r2SCAN+rVV10 gives V₂O₅ in Cmcm a ΔEf of -2.44 eV atom⁻¹. As measured, V2O5 (Pmmn) has a formation enthalpy of -1550.2 kJ/mol, or -2.2952 eV/atom (298 K).

r2SCAN+rVV10 gives Mn₁₂As₃NTe₆ in Cm a calculated Eg^dir of 0.87 eV.

r2SCAN gives Zr2Bi in I4/mmm a volumetric mass density of 9.08 g/cm^3, a cohesive energy Ec of 4.97 eV atom⁻¹ and a DOS at EF of 0.644 per eV per atom.

r2SCAN+rVV10 predicts that Co2Zn2Al in I4/mmm has a volumetric mass density of 7.71 g/cm^3, a formation energy with respect to competing phases of 76 meV/atom, a cohesive energy Ec of 3.60 eV atom⁻¹ and a DOS at EF of 0.31 per eV per atom.

r2SCAN predicts that NbGe₃ in F222 has a volume of 16.9 Å3/atom.

HSE06 with spin-orbit coupling predicts that PbCsH₃ in Pm-3m has an Eg,dir − Eg (HSE06+SOC) of 0.04 eV, a SOC-induced band gap narrowing (HSE06) of -0.27 eV and a HSE06 band gap without SOC of 0.00 eV.

r2SCAN gives Ga₂InMnTi₄ in Pmmm a ΔEf of -0.34 eV atom⁻¹.

r2SCAN+rVV10 gives Ga₂Fe₂Te₅ in P-1 a ΔEf of -0.20 eV atom⁻¹.

r2SCAN gives CoNiB in P4/mbm a net spin moment of 0.00 μ_B/atom.

r2SCAN with spin-orbit coupling predicts that Ba2Ge in P-62m has an E_inv (r2SCAN, negative for inverted bands) of -0.64 eV.

PBE0 gives Ca3(BO3)2 in R-3c a calculated band gap of 7.41 eV.

r2SCAN+rVV10 gives Cr2InAs3 in P3 a volumetric mass density of 5.80 g/cm^3, a formation energy with respect to competing phases of 206 meV/atom, a cohesive energy Ec of 3.41 eV atom⁻¹ and a DOS at EF of 0.31 per eV per atom.

r2SCAN predicts that monazite-type CaSeO₄ has a volumetric mass density of 3.87 g/cm^3, a formation energy with respect to competing phases of 8 meV/atom and a cohesive energy Ec of 4.47 eV atom⁻¹. In the lab, CaSeO4 (tetragonal, I41/a) shows a density of 3.93 g/cm³.

r2SCAN+rVV10 gives MoCoP4 in P21212 a net spin moment of 0.00 μ_B/atom.

r2SCAN predicts that ordered LaErMgIn₀.₅Al₀.₅ in Fmm2 has a volume of 27.2 Å3/atom.

r2SCAN+rVV10 predicts that RhNbF8 in P-1 has a volume of 13.4 Å3/atom.

r2SCAN gives GaRuMn₃V₃ in R-3m a ΔEf of -0.27 eV atom⁻¹.

r2SCAN gives CoMoMg in Pc a volume of 16.3 Å3/atom.

r2SCAN gives ErHfZnSi2 in P4/nmm a ΔEf of -0.52 eV atom⁻¹.

r2SCAN gives Fe₄KO₈ in I4/m a highest magnetic moment on any atom of 3.29 Bohr magnetons, a saturation magnetic polarisation Js of 0.10 T, a modulus of the electron spin polarization P(EF) of 92 % and an energy advantage of parallel spin alignment over the best alternative arrangement of -145 meV per magnetic atom.

r2SCAN predicts that Li₃MoO₅H in P-1 has a shear modulus of elasticity of 42 GPa and a modulus of elasticity of 104 GPa.

r2SCAN+rVV10 predicts that Sn₄As₂Se in R-3m has a volume of 25.7 Å3/atom.

r2SCAN gives Ni₆Sr₁₈O₂₉ in Pmmm a volumetric mass density of 5.36 g/cm^3, a formation energy with respect to competing phases of 31 meV/atom, a cohesive energy Ec of 5.09 eV atom⁻¹ and a DOS at EF of 0.14 per eV per atom.

LDA gives NaNbO3 in Fd-3m (compare: structure) a LDA equilibrium volume of 13.67 Å3/atom and a LDA formation energy of -2.680 eV atom⁻¹. As measured, NaNbO3 (Pbcm) has a volume of 11.92 Å³/atom (diffraction). As measured, NaNbO3 (orthorhombic perovskite, Pbcm) has a formation enthalpy of -1299 kJ/mol, or -2.692 eV/atom (powder, 298 K, oxide melt solution calorimetry with thermochemical cycle).

r2SCAN predicts that SnAuMnNbSi in P2₁/m has a volumetric mass density of 9.08 g/cm^3, a formation energy with respect to competing phases of 76 meV/atom, a cohesive energy Ec of 4.54 eV atom⁻¹ and a DOS at EF of 0.40 per eV per atom.

r2SCAN+DMFT at 550 K with U = 6.1 eV, J = 0.75 eV and a fixed double counting, paramagnetic gives GaFe₂Y₂Ge₂Si in Amm2 (u: 6.1, j: 0.75, double counting: fixed, bands: r2scan, kelvin: 550) a band gap of the paramagnetic state from DMFT of 0.0 eV, a max. long-lived local moment mz (DMFT, PM phase) of 0.96 Bohr magnetons and a largest unscreened (instantaneous) local moment along one axis within DMFT of 1.94 Bohr magnetons.

r2SCAN+rVV10 gives InAg₂SbO₆ in Pnnn a volumetric mass density of 7.57 g/cm^3, a formation energy with respect to competing phases of 34 meV/atom and a cohesive energy Ec of 4.00 eV atom⁻¹.

HSE06 predicts that MnO in I-4m2 has a highest magnetic moment on any atom of 4.00 Bohr magnetons, a saturation magnetic polarisation Js of 0.00 T and an energy advantage of parallel spin alignment over the best alternative arrangement of -207 meV per magnetic atom. Experiment gives MnO (Fm-3m) an ordered moment of 5 μB (for Mn, neutron diffraction).

r2SCAN+DMFT at 600 K with a fixed double counting, paramagnetic gives PdCo₇ in Fm-3m (double counting: fixed, bands: r2scan, kelvin: 600) a band gap of the paramagnetic state from DMFT of 0.0 eV, a max. long-lived local moment mz (DMFT, PM phase) of 0.73 Bohr magnetons and a largest unscreened (instantaneous) local moment along one axis within DMFT of 1.60 Bohr magnetons.

r2SCAN gives CuWSi in C2/m a calculated band gap of 0.00 eV.

r2SCAN+rVV10 predicts that SnGaZnSb₃ in C222₁ has a ΔEf of -0.12 eV atom⁻¹.

r2SCAN+rVV10 predicts that CoSiTe4 in P1 (no spin) has a volumetric mass density of 6.25 g/cm^3, a cohesive energy Ec of 3.41 eV atom⁻¹ and a DOS at EF of 0.133 per eV per atom.